[HISS] ZrTa3Al2 (Fmm2): volume = 18 Å³/atom
[rVV10] chalcopyrite CuAlSe2: volume = 23 Å³/atom; vs lab value: volume = 21.54 Å³/atom (diffraction)